Calculated properties

KRuBi₂O₆ (space group R3) was studied in hybrid DFT (HSE06) (remark: doubtful), where its calculated electronic band gap equals 0.61 eV.

Sc₄C₃ (space group I-43d) (biaxial ε∥ = -2.4%, (110) plane) was studied in hybrid DFT (HSE06), where its mass per unit volume equals 3.955 g cm⁻³, its average nearest-neighbor distance equals 2.225 angstrom, its minimum distance from Sc to its nearest neighbors equals 2.224 angstrom, its maximum first-shell bond length around scandium equals 2.260 angstrom and its (110) out-of-plane strain equals 1.749 %.

Within HSE06+D3, HfS₂Br₂ (space group C2/m) (biaxial ε∥ = +4.5%, (001) plane) is found to have a maximum first-shell bond length around sulfur of 2.049 angstrom and a (001) out-of-plane strain of -1.798 %.

Mn₄Sb₂AsP (space group P-3m1) was studied in DFT (r2SCAN), where its mass per unit volume equals 6.602 g cm⁻³, its average nearest-neighbor distance equals 2.584 angstrom, its unit-cell parameter a equals 3.971 angstrom, its unit-cell edge length c equals 10.48 angstrom and its average distance from the Mn site to its first coordination shell equals 2.607 angstrom.

Al₃B₅N₈ (space group P-6m2) (at 8 GPa) was studied in rev-vdW-DF2, where its mean atomic volume equals 9.5 Å3/atom.

Mn₆CN₂ (space group P-31m) was studied in DFT-LDA (remark: doubtful: it relaxed to a cell whose proportions differ from the given one's by over 8%), where its calculated electronic band gap equals 0.00 eV.

Within PBE0@PBE, BiBr3 (space group P21/c) (-1% uniaxial strain along [010]) is found to have a calculated Eg (direct) of 4.134 eV.

Ba₃NiN₂O (space group P4/mmm) was studied in DFT (r2SCAN), where its unit-cell parameter a equals 4.047 angstrom, its unit-cell edge length c equals 9.154 angstrom, its mass per unit volume equals 5.701 g cm⁻³ and its average nearest-neighbor distance equals 2.307 angstrom.

Within DFT (PBEsol), NbMoAs₄ (space group P2/m) (+2.25% shear, axes [010] and [001]) is found to have a calculated electronic band gap of 0.00 eV.

potassium trifluorocobaltate(II) (space group P4/mmm) (ε_[001] = -0.75%, uniaxial) was studied in DFT (r2SCAN), where its mean atomic volume equals 13.1 Å3/atom. As measured, unstrained KCoF3 (Pm-3m) has a volume of 13.49 Å³/atom (diffraction).

YCu₂AlGa (space group I4mm) was studied in DFT-LDA, where its calculated electronic band gap equals 0.00 eV.

Within DFT-LDA, MgPb₃Se₂Te₂ (space group Cmmm) (remark: doubtful: the gap is so narrow that the bands may be inverted) is found to have a harmonic mean of the directional hole effective masses of 0.112 m₀.

WMoO₆ (space group R3m) (biaxial ε∥ = -1.5%, (0001) plane) was studied in DFT (r2SCAN), where its mean atomic volume equals 13.9 Å3/atom.

Co₂MnPd (space group P4/nmm) was studied in PET-OMat-S (machine-learned potential), where its formation enthalpy equals 0.03 eV per atom.

Within SevenNet-0 (machine-learned potential), lead(II) zirconate (space group R-3) (ε_[0001] = +1%, uniaxial) is found to have a mean atomic volume of 18.3 Å3/atom. When unstrained PbZrO3 (Pbam) is measured, the volume is 14.25 Å³/atom (300 K, diffraction).

diplatinum silicide (space group I4/mmm) (uniaxial ε_[110] = +2%, ε⊥ = 0) was studied in PET-OMat-S (machine-learned potential), where its strain energy equals 6.395 meV/atom and its uniaxial tensile stress (negative in compression) equals 6.110 GPa.

TiTa₂Mo (space group P4/mmm) was studied in EAM (force field) (remark: without LO-TO splitting), where its ω_max(Γ) equals 242 cm-1.

Within DFT (PBEsol), MnFe₅ (space group Amm2) is found to have a net magnetization of 0.02 Bohr magnetons per atom.

Within DFT (r2SCAN), ScZrBi (space group I4/mmm) ((110) biaxial strain, ε∥ = -4.5%, ε⊥ = 0) is found to have an average nearest-neighbor distance of 2.864 angstrom, a minimum distance from Bi to its nearest neighbors of 2.864 angstrom and a maximum first-shell bond length around bismuth of 3.056 angstrom.

HfNb₄C₅ (space group R-3m) was studied in DFT (r2SCAN), where its mean atomic volume equals 11.5 Å3/atom.

Pd₂Se₃ (space group R-3m) (at 1 GPa) was studied in hybrid DFT (HSE06), where its calculated electronic band gap equals 0.00 eV.

Pt₂Ni₃Sn₄ (space group P3m1) was studied in MACE-MPA-0 (machine-learned potential), where its bulk modulus K equals 117 GPa.

Sc₄PdNi₃ (space group R-3m) (biaxial ε∥ = -1%, (0001) plane) was studied in MACE-MPA-0 (machine-learned potential), where its strain energy equals 1.646 meV/atom and its avg. in-plane stress (+ = tension) equals -1.600 GPa.

Within DFT (PBEsol), Sr₂PbSb₂ (space group Cmc2₁) is found to have a mean atomic volume of 34.2 Å3/atom.

CoPt2Ni9 (space group P4/mmm) (+1.6% uniaxial strain along [100], other dimensions held) was studied in DFT (r2SCAN), where its net magnetization equals 0.80 Bohr magnetons per atom.

FrInCu2S2 (space group C2/m) was studied in BEEF-vdW, where its mean atomic volume equals 32.8 Å3/atom.

MgSc₂SiO₆ (space group R-3) was studied in hybrid DFT (HSE06), where its calculated electronic band gap equals 6.54 eV.

C28H16S2 (space group P21/c) was studied in rVV10, where its lowest q = 0 optical phonon frequency ν_opt (minus sign if imaginary) equals 11.33 cm-1.

Within DFT (r2SCAN), Nb6MoCo (space group Pmmm) is found to have a mass per unit volume of 8.847 g cm⁻³, an average nearest-neighbor distance of 2.769 angstrom, a unit-cell parameter a of 3.242 angstrom, a b-axis length of 6.378 angstrom, a unit-cell edge length c of 6.465 angstrom and a mean distance between the cobalt site and the 8 closest atoms of 2.747 angstrom.

Fe₃PdNi₁₂ (space group P4/mmm) was studied in r²SCAN+rVV10, where its formation enthalpy equals -0.09 eV per atom.

Within MACE-MPA-0 (machine-learned potential), Ta₂VFe₃ (space group P6₃/mmc) is found to have a G_VRH of 70.63 GPa, a VRH-averaged elastic modulus E of 189.6 GPa, a C11 of 333.0 GPa, a C12 of 157.4 GPa, a C13 of 125.8 GPa and a C33 of 318.6 GPa.

LiIn₂S₃I (space group Cm) was studied in DFT (PBEsol), where its formation enthalpy equals -0.80 eV per atom.